First-principles data

HSE06+D3 predicts that ordered In0.5Ga0.5S (Cm) has a calculated band-gap energy of 2.51 eV.
hybrid DFT (HSE06) gives the (100) surface plane of HfPt8 (I4/mmm) (8.4 Å film) a calculated band-gap energy of 0.00 eV.
DFT (r2SCAN) gives the (11-20) surface of Zn5Se3Te2 (R3m) (8.2 Å film) a calculated band-gap energy of 2.25 eV.
HSEsol gives the (001) surface plane of titanium dioxide (TiO2) (Pnma) (18.1 Å film) a calculated band-gap energy of 4.10 eV. In experiments on TiO2 (TiO2(B)), the band gap is 3.0 eV (n-type).
mTASK predicts that the (100) surface plane of Mg2HfO4 (C2/m) (10.6 Å film) (remark: doubtful: the result may have an error that comes from the set-up or the analysis) has a calculated band-gap energy of 6.31 eV.
N12 predicts that Sc3NiZn2 (Cmmm) has a calculated band-gap energy of 0.00 eV.
DFT (PBEsol) predicts that a (111) film of tantalum dihydride (TaH2) (about 10 Å thick, with N for the outermost H) has a calculated band-gap energy of 0.00 eV.
hybrid DFT (HSE06) gives the (110) surface plane of cuprous oxide (Cu2O) (Cmcm) (13.1 Å film) a calculated band-gap energy of 1.90 eV. When bulk Cu2O (cuprite, Pn-3m) is measured, the band gap is 2.17 eV (single crystal, 1.2 K, optical absorption).
HISS gives WRh3 (Pmmn) a calculated band-gap energy of 0.00 eV.
HISS gives a (110) film of Ir2ZnAl (about 13 Å thick, with Sc for the outermost Ir) a calculated band-gap energy of 0.00 eV.
hybrid DFT (HSE06) gives Ba2Au3 (R-3m) a calculated band-gap energy of 0.00 eV.
r2SCAN+SOC gives the (11-20) surface of In3Al2N4As (R3m) (5.3 Å film) a calculated band-gap energy of 0.55 eV.
hybrid DFT (HSE06) predicts that Ti2CrSi2 (P4/mbm) has a calculated band-gap energy of 0.00 eV.
GLLB-SC gives BaSrSnS4 (P21/m) a calculated band-gap energy of 4.16 eV.
HSE12 gives a (100) film of CaPd2InGa (about 9 Å thick (on the ordered crystal's own axes), with Sn for the outermost Ga) a calculated band-gap energy of 0.00 eV.
SG4 gives ordered In0.2Al0.8As0.8Sb0.2 (R3m) a calculated band-gap energy of 0.50 eV.
hybrid DFT (HSE06) gives the (101) surface plane of BaFe2Si2 (I4/mmm) (7.6 Å film) a calculated band-gap energy of 0.00 eV.
HSE06+D3 predicts that Sb2STe2 (R-3m) has a calculated band-gap energy of 0.39 eV.
DFT (r2SCAN) predicts that Li3As (P63/mmc) has a calculated band-gap energy of 1.05 eV.
HSEsol predicts that the (110) surface plane of antimony oxysulfide (Sb2OS2) (Cmc21) (3.7 Å film) has a calculated band-gap energy of 2.25 eV.
HISS gives the (110) surface plane of ordered Sn0.5Ge0.25Si0.25 (I-42d) (4.3 Å film, hydrogen-capped) a calculated band-gap energy of 2.67 eV.
HISS+SOC predicts that a sheet of Li2PdI6 (P-31m) (2 layers) has a calculated band-gap energy of 1.24 eV.
MS0 predicts that a sheet of tin sesquiselenide (Sn2Se3) (P-3m1) (1 layer) has a calculated band-gap energy of 0.00 eV.
MS-PBEl gives a (010) film of TaW2Mo (about 11 Å thick (on the ordered crystal's own axes), with Nb for the outermost Mo) a calculated band-gap energy of 0.00 eV.